In2S3 (Imm2) by r2SCAN+rVV10 => shear modulus 14.2 GPa, Young's modulus 36.8 GPa, Poisson ratio 0.29, density 4.18 g/cm³, hydrostatic bulk modulus 29.0 GPa, universal anisotropy index 2.8 [experiment: In2S3 (I41/amd): bulk modulus = 57 GPa (powder, 300 K, synchrotron X-ray diffraction in a diamond anvil cell); In2S3 (β, I41/amd): density = 4.63 g/cm³ (300 K)]